Simulation summary

## YIn2N3 (P-3m1)
DFT (r2SCAN) results
formation energy: -0.61 eV/atom

## Ni5Pd6Mn (P4/mmm)
DFT-PBE results
average volume per atom: 13.5 Å³ per atom

## NiTiSi (F-43m)
MACE-MPA-0+D3(BJ) (machine-learned potential) results
average volume per atom: 13.9 Å³ per atom
experiment: NiTiSi (Pnma): volume = 13.19 Å³/atom (diffraction)

## KAsO2 (Pbcm)
DFT-PBEsol results
remark: without LO-TO splitting
highest optical phonon frequency at Γ: 824 cm-1

## NbCrCN (R3m)
revTPSS results
density of states within about 0.2 eV of the Fermi energy: 0.263 states/eV per atom
avg. Fermi velocity v_F: 4.616 10⁵ m/s
spin polarization P close to the Fermi level: -37.03 %
largest on-site spin moment: 2.098 μB

## Sn2Hf4CN (P-3m1)
SCAN results
density of states within about 0.2 eV of the Fermi energy: 0.327 states/eV per atom

## ZrGeO4 (Cmmm)
DFT (LDA) results
calculated band-gap energy: 1.29 eV

## SnCo3V3GeSi2 (Pm), in the Mo3Co3SnGeSi2 lattice
DFT-PBEsol results
remark: doubtful
density of states within about 0.2 eV of the Fermi energy: 0.960 states/eV per atom
spin polarization P close to the Fermi level: 14.96 %
largest on-site spin moment: 0.629 μB